Calculated properties

B3LYP gives tetragonal CdAs2 (cadmium diarsenide) (space group I4122) (-2.4% biaxial strain in the (001) plane, other dimensions held) a theoretical band gap E_g of 1.31 eV. In the lab, unstrained CdAs2 (I4122) shows a band gap of 1.0 eV (approximate value, crystalline).
r2SCAN+D3(BJ) gives cubic Ca4SO3 (space group Pm-3m) a theoretical band gap E_g of 3.37 eV.
BLYP gives Heusler AlRu2Nb a theoretical band gap E_g of 0.00 eV.
PBEsol gives NaCl-type strontium telluride (-3% uniaxial strain along [001]) a theoretical band gap E_g of 1.43 eV. In the lab, unstrained SrTe (Fm-3m) shows a smallest direct gap of 3.6 eV (optical spectroscopy).
HSE06@PBE predicts that InGa2AlP4 (space group P-4m2) has a theoretical band gap E_g of 2.13 eV.
PBEsol predicts that fcc copper (-0.8% biaxial strain in the (001) plane) has a theoretical band gap E_g of 0.00 eV. In experiments on unstrained Cu (Fm-3m), the band gap is 0 eV (a metal, no gap).
PBE gives CoCuAg2 (space group Fm-3m) a theoretical band gap E_g of 0.00 eV.
GW (G0W0@PBEsol) predicts that cubic Ca3PCl3 has a theoretical band gap E_g of 3.38 eV.
PBEsol+D3 predicts that rock-salt magnesium sulfide (space group Fm-3m) has a theoretical band gap E_g of 2.70 eV.
GW (G0W0@PBE) gives zinc-blende GaP (space group F-43m) a theoretical band gap E_g of 2.15 eV. When GaP (F-43m) is measured, the band gap is 2.25 eV (zincblende, indirect).
GW (G0W0@PBEsol) predicts that cubic LiF (lithium fluoride) (space group Fm-3m) (+2% uniaxial strain along [001]) has a theoretical band gap E_g of 13.41 eV. Measurements on unstrained LiF (NaCl structure, Fm-3m) find a band gap of 13.6 eV.
HSE06@PBE gives tetragonal B2NP (space group I-42d) a theoretical band gap E_g of 3.33 eV.